Computed values

Calculations on Gd$_{3}$Mg$_{3}$CuGa$_{2}$ (P-62m) with r2SCAN yield a net magnetic moment μ of 0.00 μ_B/atom.

Calculations on CaSc$_{3}$Ga$_{4}$ (P4/mmm) with r2SCAN yield an electronic DOS at the Fermi energy of 0.43 per eV per atom.

With r²SCAN+U, we obtain for CeCl₆K₃ (R3̄) a ΔH$_{f}$ of -2.43 eV atom⁻¹.

Calculations on Ba$_{2}$HgS$_{3}$ (Pnma) with r²SCAN+rVV10 yield an E_above_hull of 0.0 meV/atom, a cohesive energy per atom of 4.16 eV atom⁻¹, a crystal density of 5.67 g/cm3 and a ΔE$_{f}$ with SOC of -1.765 eV atom⁻¹. In the lab, Ba2HgS3 (Pnma) shows a density of 5.65 g/cm³ (orthorhombic, X-ray density).

Calculations on La8Si5As (I-4) with r2SCAN yield a reflectance at 450 nm of 43 %, a reflectance at 550 nm of 43 %, a reflectance at 633 nm of 43 % and a reflectance at 650 nm of 43 %.

With r2SCAN, we obtain for MnFeAl (P4/nmm) an imaginary dielectric function ε$_{2}$ (interband only) at 3 eV of 11 and an imaginary dielectric function ε$_{2}$ (interband only) at 5 eV of 7.4.

With r²SCAN+U, we obtain for FFeMoO₄ (P4/nmm) a first-neighbor distance r(Mo–O) of 1.76 angstrom and a first-neighbor distance r(Fe–F) of 1.97 angstrom.

With r2SCAN, we obtain for MnIr$_{5}$Ga$_{4}$ (P4/mmm) a 3d-projected local density of states at the Fermi level per eV per manganese atom of 0.15, a 5d-projected local density of states at the Fermi level per eV per iridium atom of 0.22, a 4s-projected local density of states at the Fermi level per eV per gallium atom of 0.032 and a 4p-projected local density of states at the Fermi level per eV per gallium atom of 0.048.

With r²SCAN+U+rVV10, we obtain for TlMn$_{2}$SbCl$_{8}$ (C2/m) a separation of the two highest valence bands in the VBM spin channel of 0.08 eV.

Calculations on HfV2B6 (P6/mmm) with r2SCAN (remark: metallic, and in good metals electrons carry most of the heat) yield an electronic thermal conductivity from the Wiedemann–Franz law at room temperature of 65 W m⁻¹ K⁻¹, a bulk-to-shear modulus ratio of 1.16, a speed of sound (longitudinal) of 8.88 km/s, a shear wave velocity of 5.63 km/s, a mean sound speed of 6.19 km/s, a Debye temperature (Θ$_{D}$) of 902 K and a minimum phonon thermal conductivity of 2.7 W m⁻¹ K⁻¹.

With r2SCAN, we obtain for NaCa$_{2}$ReN$_{4}$ (Pmn2$_{1}$) a C44 of 38.3 GPa, a C55 of 48.5 GPa and a C66 of 21.2 GPa.

With r2SCAN, we obtain for Y$_{2}$Pd$_{5}$Cu$_{5}$ (Pmmm) a number of 4d electrons per yttrium atom in filled states of 1.9, a band center ε_4d − E$_{F}$ of occupied Y states of -2.86 eV, a number of 4d electrons per palladium atom in filled states of 9.4, a band center ε_4d − E$_{F}$ of occupied Pd states of -3.08 eV, a number of 3d electrons per copper atom in filled states of 9.7 and a band center ε_3d − E$_{F}$ of occupied Cu states of -2.87 eV.

With r2SCAN, we obtain for YMoN2 (Pnma) a real part of the dielectric function at 633 nm of 11 and an ε$_{2}$ at 633 nm of 10.

Calculations on BaPtCuAl (R3m) with r2SCAN yield an unscreened plasma frequency of 4.92 eV, a v$_{F}$,rms of 6.03 ×10⁵ m/s, a ρ·λ of 14.0 ×10⁻¹⁶ Ω m², a smallest principal plasma frequency of 2.52 eV, a largest principal plasma frequency of 5.76 eV and a resistivity–mean free path product along the best axis of 10.9 ×10⁻¹⁶ Ω m².

With r2SCAN, we obtain for Ca$_{2}$AgGa$_{4}$Al$_{3}$ (P-4m2) a crystal density of 4.53 g/cm3.

Calculations on CuF$_{2}$ (Cmmm) with HSE06 yield a maximum absolute local magnetic moment on Cu (atomic-sphere integration) of 0.80 μB. In the lab, CuF2 (monoclinic distorted rutile, P21/c) shows an ordered moment of 0.75 μB (for Cu, neutron powder diffraction).

Calculations on MnAg$_{7}$ (Fm-3m) with r2SCAN yield a volume scaling exponent of the magnetic moment of 0.24 and an inverse volume compressibility of 101 GPa.

With HSE06, we obtain for BaYAuTeSe$_{2}$ (Cmcm) a calculated band gap of 1.56 eV.

Calculations on Zr6GaC4 (Cmcm) with r2SCAN yield a band center ε_2p − E$_{F}$ of occupied C states of -2.84 eV.

With r2SCAN, we obtain for Pt$_{12}$ZnSb$_{3}$ (P4/mmm) an unscreened plasma frequency of 2.47 eV, a v$_{F}$,rms of 3.05 ×10⁵ m/s, a ρ·λ of 28.1 ×10⁻¹⁶ Ω m², a smallest principal plasma frequency of 1.82 eV, a largest principal plasma frequency of 2.74 eV and a resistivity–mean free path product along the best axis of 24.2 ×10⁻¹⁶ Ω m².

With r²SCAN shifted to the HSE06 gap, we obtain for Cs2HgSiF6 (Fm-3m) an E$_{onset}$ (direct absorption, α = 10/μm) of 5.72 eV, an optical absorption coefficient for vertical transitions at a wavelength of 589 nm of 0.00 per μm and an ideal solar cell efficiency for a 0.5 μm thick absorber with direct absorption only of 0.0 %.

With r²SCAN+rVV10, we obtain for CaBi$_{2}$O$_{4}$ (R-3m) (remark: elastically unstable) a crystal density of 6.82 g/cm3.

With HSE06, we obtain for LiSrBO$_{3}$ (P2$_{1}$/c) a calculated direct gap E$_{g}$^dir of 6.49 eV and a calculated band gap in the presence of spin-orbit coupling of 6.23 eV. When LiSrBO3 (P21/c) is measured, the optical gap is 5.81 eV (powder, sol-gel phosphor host, Gd-doped samples studied, diffuse reflectance).

Calculations on RbScF$_{4}$ (Cmcm) with r2SCAN yield an effective mass of holes in the a direction of 3.8 m_0, a hole effective mass along b of 25 m_0 and a c-axis hole mass m$_{h}$,c of 25 m_0.